optB86b-vdW gives RuO2 (Pa-3) an a of 4.849 Å. As measured, RuO2 (Pa-3) has a = 4.859 Å (time-of-flight neutron powder diffraction).
vdW-DF2 predicts that AlB2-type LuB2 has an a of 3.261 Å and a c of 3.790 Å. Experiment gives it a = 3.246, c = 3.704 Å (hexagonal).
DFT-HSE06 predicts that Nb5Si3 (I4/mcm, no. 140) has an a of 6.560 Å and a c of 11.811 Å. In experiments on it, a = 10.08, c = 5.077 Å (β (T1)).
r²SCANh gives Si-I an a of 5.439 Å. Measurements on it find a = 5.431 Å (crystalline).
r²SCAN0 predicts that Tl2Te (C2/c, no. 15) has an a of 16.030 Å, a b-axis lattice constant of 9.102 Å, a c of 31.949 Å and a crystallographic angle β of 99.31 degrees.
DFT (LDA) predicts that Ba2InSbSe5 (Cmc21) has an a of 4.239 Å, a b-axis lattice constant of 18.654 Å and a c of 12.833 Å. When Ba2InSbSe5 (Cmc21) is measured, a = 4.305, b = 18.968, c = 13.034 Å (153 K, X-ray diffraction, on the paper's own axes).
B3LYP predicts that tetragonal Na3SbS4 has an a of 7.524 Å and a c of 7.675 Å. Measurements on it find a = 7.163, c = 7.295 Å (tetragonal, synchrotron powder XRD).
rev-vdW-DF2 gives Rb3Sb2Br9 (P-3m1) an a of 7.767 Å and a c of 9.643 Å. In the lab, it shows a = 7.939, c = 9.718 Å (diffraction).
DFT-r2SCAN gives CsLu7S11 (Cmce) an a of 15.274 Å, a b-axis lattice constant of 13.357 Å and a c of 18.795 Å. In experiments on CsLu7S11 (Cmce), a = 15.228, b = 13.357, c = 18.777 Å (293 K, diffraction, on the paper's own axes).
r²SCAN0 predicts that Tl6SI4 (P4/mnc, no. 128) has an a of 9.331 Å and a c of 9.861 Å. Measurements on Tl6SI4 (P4/mnc) find a = 9.176, c = 9.588 Å (293 K, diffraction).
SCAN predicts that monoclinic CrS has an a of 3.852 Å, a b-axis lattice constant of 5.879 Å, a c of 6.050 Å and a crystallographic angle β of 101.91 degrees.
r²SCAN0 predicts that kalininite (ZnCr2S4) has an a of 10.004 Å. In experiments on it, a = 9.988 Å (spinel).
HSEsol predicts that Ta4AlC3 (P6_3/mmc, no. 194) has an a of 3.103 Å and a c of 23.988 Å. In experiments on it, a = 3.09, c = 23.71 Å (β, 413 MAX phase).
r²SCAN+D4 predicts that Tl4Nb2S11 (P-1, no. 2) has an a of 7.864 Å, a b-axis lattice constant of 8.923 Å, a c of 13.354 Å, an interaxial angle alpha of 72.50 degrees, a crystallographic angle β of 88.55 degrees and a γ of 85.72 degrees.
DFT-r2SCAN predicts that cubic CsSnCl3 has an a of 5.568 Å. When it is measured, a = 5.589 Å (powder XRD).
MS2 gives Mn2SiO4 (Pnma) an a of 10.524 Å, a b-axis lattice constant of 6.250 Å and a c of 4.884 Å. As measured, it has a = 10.596, b = 6.257, c = 4.902 Å (diffraction, on the paper's own axes).